Formula & Symmetry & Case & Method & Result & lab value \\
\hline
MnSe2 & Fd-3m & on the lattice of MnS2 & DFT (r2SCAN) & total magnetic moment per atom 1.00 μ_B/atom & MnSe2 (P-3m1): saturation moment per atom 1.3 μB (monolayer, film, approximate, MBE-grown on GaSe-seeded GaAs) \\
Pt2GeSi & Pmma & -2% biaxial strain in the (001) plane & DFT-PBEsol & V/N 14.7 A^3/atom & - \\
WZ aluminum arsenide & - & - & PW91 & V/N 23.5 A^3/atom & AlAs (F-43m): volume 22.67 Å³/atom (diffraction) \\
Ta2Nb2TiWN6 & P-6 & - & PET-OMat-S (machine-learned potential) & bulk modulus 281 GPa & - \\
orthorhombic chromium diantimonide & Pnn2, orthorhombic & uniaxially strained by -1.2% along [010] & CHGNet 0.3.0 (machine-learned potential) & V/N 22.7 A^3/atom & unstrained CrSb2 (Pnnm): volume 22.59 Å³/atom (diffraction) \\
tetragonal SrCu2Sb2 & P4/nmm, tetragonal & - & rev-vdW-DF2 & DOS near EF (about ±0.2 eV) 0.319 states/eV per atom & - \\
trigonal InGaP2 & P3m1, trigonal & - & DFT-PBEsol & ρ_calc 4.510 g/cm³; average nearest-neighbour interatomic distance 2.406 angstrom; unit cell dimension a 3.986 angstrom; c 6.594 angstrom; average distance from the P site to its 4 nearest neighbors 2.454 angstrom & - \\
rhombohedral ScInN2 & R-3m, rhombohedral & - & DFT (LDA) & electron band mass 0.69 mₑ & - \\
orthorhombic HfWO5 & Pmn21, orthorhombic & 8 GPa & DFT (r2SCAN) & electron band mass 0.69 mₑ & - \\
orthorhombic Hf3ZrO8 & Pmm2, orthorhombic & +0.8% equibiaxial strain in (001) & PET-OMat-S (machine-learned potential) & E(ε) − E(0) 2.527 meV per atom; mean in-plane normal stress in the tension-positive convention 4.402 GPa & - \\
CsLiSnN2 & P-4m2 & - & PET-OMat-S (machine-learned potential) & lowest zone-center optical phonon frequency (negative if imaginary) 50.29 cm-1 & - \\
orthorhombic KInClBr & Amm2, orthorhombic & - & optB88-vdW & calculated bandgap 1.67 eV & - \\